- PbCrO3 (No. 221): DFT (r2SCAN) (remark: not the ground state) volume 11.5 Å³ per atom
- CaZn2Sb2 (No. 139), at 4 GPa: PET-OMat-S (machine-learned potential) volume 23.4 Å³ per atom; vs measured: CaZn2Sb2 (P-3m1) at ambient pressure: volume 25.50 Å³/atom (diffraction)
- NbSi3C2Ge2 (No. 156): PET-OMat-S (machine-learned potential) volume 14.8 Å³ per atom
- GeSi3O8 (P3m1): rigid-ion Morse (force field) volume 17.9 Å³ per atom
- Ti3MoRuCo (No. 99), under biaxial strain of +1% in the (001) plane: DFT-PBE volume 14.8 Å³ per atom
- Pd5Hg (No. 156), under biaxial strain of -1% in the (11-20) plane: SevenNet-0 (machine-learned potential) volume 16.4 Å³ per atom
- marcasite-type ruthenium diantimonide: DFT-PBE volume 21.9 Å³ per atom; vs measured: volume 21.05 Å³/atom (diffraction)
- Sb2Se3 (antimony(III) selenide) (No. 15), at 2 GPa: PBE+D3(BJ) volume 24.9 Å³ per atom; vs measured: Sb2Se3 (Pnma) at ambient pressure: volume 27.09 Å³/atom (diffraction)
- Sr2ZrTaO6 (No. 123): DFT-PBEsol volume 13.6 Å³ per atom
- Si3C2Ge (No. 156): DFT-PBE volume 13.3 Å³ per atom
- Si3Ge2Sn (No. 156), +1% [0001] uniaxial strain: DFT-PBE volume 24.0 Å³ per atom
- alpha-trimagnesium diantimonide, under biaxial strain of -0.75% in the (0001) plane: MACE-MPA-0+D3(BJ) (machine-learned potential) volume 25.3 Å³ per atom; vs measured: unstrained Mg3Sb2 (P-3m1): volume 26.18 Å³/atom (diffraction)
- Co3Pt2Cu3 (No. 99): MACE-MPA-0 (machine-learned potential) volume 12.7 Å³ per atom
- CdZnSe2 (No. 156), +1% [0001] uniaxial strain: DFT-PBEsol volume 25.3 Å³ per atom
- TaSiC2 (Pm), +1% biaxial strain in the (001) plane: DFT (LDA) volume 12.0 Å³ per atom
- AuIn2Sn2Sb (No. 160), under biaxial strain of +1.2% in the (0001) plane: rev-vdW-DF2 volume 29.4 Å³ per atom
- RbKS3 (No. 36): MACE-MPA-0 (machine-learned potential) volume 30.6 Å³ per atom
- Cd2PH (No. 187), at 6 GPa: DFT-PBEsol volume 18.7 Å³ per atom
- LaYGa2O6 (No. 123): SevenNet-l3i5 (machine-learned potential) volume 11.6 Å³ per atom
- InGa5Te6 (Cm): PBE+D3(BJ) volume 30.7 Å³ per atom
- AuCu3-type ScGa3: AM05 volume 16.6 Å³ per atom; vs measured: volume 17.17 Å³/atom (diffraction)
- CrFeHgZn (No. 99), at 4 GPa: RPBE (remark: not the ground state; doubtful: it relaxed to a cell whose proportions differ from the given one's by over 8%) volume 15.7 Å³ per atom
- PdAuSn8 (C222): DFT-PBEsol volume 24.2 Å³ per atom
- Al3As2Sb (Cm): DFT (LDA) volume 24.6 Å³ per atom
- Ta3WMo4N4 (No. 99), under biaxial strain of -1.5% in the (001) plane: PET-MAD-S 1.6 (machine-learned potential) volume 12.0 Å³ per atom
- cubic SrTiO3 (Pm-3m), -1% biaxial strain in the (111) plane: DFT (LDA) volume 11.3 Å³ per atom; vs measured: unstrained SrTiO3 (Pm-3m): volume 11.85 Å³/atom (diffraction)
- Cu2CN2 (No. 139), under biaxial strain of -0.75% in the (100) plane: MACE-MPA-0 (machine-learned potential) volume 12.5 Å³ per atom
- SnSSe (No. 9): DFT-PBEsol volume 29.0 Å³ per atom
- Cu6Sn5 (No. 15), under biaxial strain of +1.5% in the (001) plane: DFT (LDA) volume 17.1 Å³ per atom; vs measured: unstrained Cu6Sn5 (C2/c): volume 17.78 Å³/atom (diffraction)
- Sn (P63/mmc): SevenNet-0 (machine-learned potential) volume 36.7 Å³ per atom; vs measured: Sn (I41/amd): volume 27.06 Å³/atom (298 K, diffraction)
- AlTaO4 (aluminium tantalate) (No. 1): DFT (r2SCAN) volume 12.5 Å³ per atom; vs measured: AlTaO4 (C2/m): volume 11.73 Å³/atom (diffraction)
- W3MoSe8 (No. 44), under biaxial strain of -0.5% in the (001) plane: PBE+D3(BJ) volume 19.7 Å³ per atom